Calculated properties

[GFN1-xTB (tight binding)] cubic BAs in F-43m: computed lowest direct band-gap energy E_dir = 3.499 eV; vs expt.: smallest direct gap = 4.12 eV (zinc blende, 300 K, spectroscopic ellipsometry)
[EAM (force field)] MoAg in Pm-3m (remark: doubtful: the cell is unstable against strain in DFT): polycrystalline longitudinal sound velocity = 5.602 km/s, transverse acoustic velocity vT in polycrystalline form = 2.764 km/s, θD from elastic constants = 363.4 K
[PET-OMat-S (machine-learned potential)] ceria (cerium dioxide), -1% uniaxial strain along [110] (remark: without LO-TO splitting): ω_max(Γ) = 421 cm⁻¹; vs expt.: unstrained CeO2 (cubic fluorite, Fm-3m): highest zone-centre phonon = 464 cm⁻¹ (ceramic, 300 K, Raman scattering)
[r²SCAN] KF in Fm-3m: volume = 18.8 A^3/atom; vs expt.: volume = 19.11 Å³/atom (diffraction)
[LDA] Mg2ZrO4 in Fd-3m: computed lowest direct band-gap energy E_dir = 4.951 eV
[Stillinger-Weber (force field)] HgZnS2 in P3m1, +1.6% biaxial strain in the (0001) plane: strain-induced change in total energy = 4.744 meV atom⁻¹, average in-plane stress (tensile positive) = 2.098 GPa
[PBE] Dy3Co2Si2 in Pbcm: volume = 18.8 A^3/atom
[PET-OMAD-S (machine-learned potential)] hcp titanium: bulk modulus B0 = 109 GPa; vs expt.: bulk modulus = 105.1 GPa (isothermal)
[MS2] GaSb (gallium antimonide) (remark: doubtful: the result may have an error that comes from the set-up or the analysis): modulus of rigidity (Hill average) = 10.40 GPa, E_VRH = 28.79 GPa, C11 = 52.14 GPa, C12 = 36.11 GPa, C44 = 12.37 GPa, νH = 0.384; vs expt.: shear modulus = 34.2 GPa (isotropic average of measured elastic constants), Young's modulus = 76 GPa (sphalerite), C11 = 88.3 GPa (300 K), C12 = 40.2 GPa (zincblende, 300 K), C44 = 43.2 GPa (300 K), Poisson's ratio = 0.3 (sphalerite)
[PET-OMAD-S+D3(BJ) (machine-learned potential)] AlBN2 in P-3m1, at 4.5 GPa: volume = 10.7 A^3/atom
[PET-OMAD-S (machine-learned potential)] B2 NiAl in Pm-3m, -1% uniaxial strain along [111]: volume = 11.7 A^3/atom; vs expt.: unstrained NiAl (Pm-3m): volume = 11.96 Å³/atom (diffraction)
[rSCAN] ScAl3O6 in Pm: effective mass of electrons = 0.64 m_e
[rev-vdW-DF2] TlCl in Cmcm: theoretical density = 6.522 g/cc, mean nearest-neighbour distance = 3.009 Å, unit cell dimension a = 4.206 Å, lattice parameter b = 12.06 Å, c = 4.816 Å, mean bond length between the Tl site and its 5 nearest neighbours = 3.167 Å; vs expt.: TlCl (CsCl type (B2), Pm-3m): density = 7 g/cm³
[LDA] SnSe in P63/mmc: bulk modulus B0 = 56 GPa; vs expt.: SnSe (Pnma): bulk modulus = 31 GPa (isothermal)
[LDA] CdHg2 in P6/mmm (remark: doubtful): electronic density of states near the Fermi level (within about 0.2 eV) = 0.276 states/eV per atom, average band velocity magnitude at EF = 9.550 10⁵ m/s
[r²SCAN] HfZr3O8 in Pmm2, +0.8% biaxial strain in the (100) plane: effective mass of electrons = 0.88 m_e
[PBE] LiAgSn2 in P-3m1, at 2 GPa: electronic density of states near the Fermi level (within about 0.2 eV) = 0.380 states/eV per atom, average band velocity magnitude at EF = 9.868 10⁵ m/s
[PBE] AlGaAs2 in P-4m2, +0.8% biaxial strain in the (001) plane: strain-induced change in total energy = 0.989 meV atom⁻¹, average in-plane stress (tensile positive) = 0.834 GPa
[TPSS] Mn4H5 in P-42m, on the lattice of Ti4H5: magnetic moment per atom = 1.52 Bohr magnetons per atom
[PBEsol] SnSiS4 in I-4 (remark: without LO-TO splitting): ω_max(Γ) = 524 cm⁻¹
[LDA (VWN)] Ta3Nb2C5 in R-3m, +2% uniaxial strain along [11-20]: electronic density of states near the Fermi level (within about 0.2 eV) = 0.340 states/eV per atom
[HSEsol] Zn3InAlO6 in R3m: computed E_gap = 2.97 eV
[PBEsol] tetragonal YOCl in P4/nmm, +3% biaxial strain in the (001) plane, other dimensions held: directional harmonic mean hole mass ⟨1/mh*⟩⁻¹ = 1.082 m_e, strain-induced change in total energy = 18.42 meV atom⁻¹, average in-plane stress (tensile positive) = 5.821 GPa
[HSE06@PBE] Cd2SeTe in P3m1, +2.4% biaxial strain in the (0001) plane, other dimensions held: computed lowest direct band-gap energy E_dir = 0.779 eV